First-principles data

With DFT (r2SCAN), we obtain for CdZn3Se2Te2 (Pm) (-1.2% biaxial strain in the (010) plane) a volume of 26.7 Å³ per atom. Calculations on Al₃InSi₂O₁₀ (Pnn2) with r2SCAN+rVV10 yield a volume of 11.5 Å³ per atom. Calculations on zinc-blende cadmium monoxide with DFT-PBEsol yield a volume of 16.3 Å³ per atom. When CdO (Fm-3m) is measured, the volume is 12.95 Å³/atom (diffraction). With DFT-PBEsol, we obtain for Sc₂HfN₂ (R3̄m) a volume of 13.9 Å³ per atom. Calculations on HfPdCuGe₂ (I4̄m2) with hybrid DFT (HSE06) yield a volume of 16.0 Å³ per atom. With DFT-PBEsol, we obtain for CaHgNi4 (F-43m) a volume of 13.8 Å³ per atom. Calculations on L10 MnPd (+3% uniaxial strain along [001]) with hybrid DFT (HSE06) yield a volume of 15.6 Å³ per atom. In experiments on unstrained MnPd (P4/mmm), the volume is 14.84 Å³/atom (diffraction). Calculations on I₂Cl (C2) with rVV10 yield a volume of 37.2 Å³ per atom.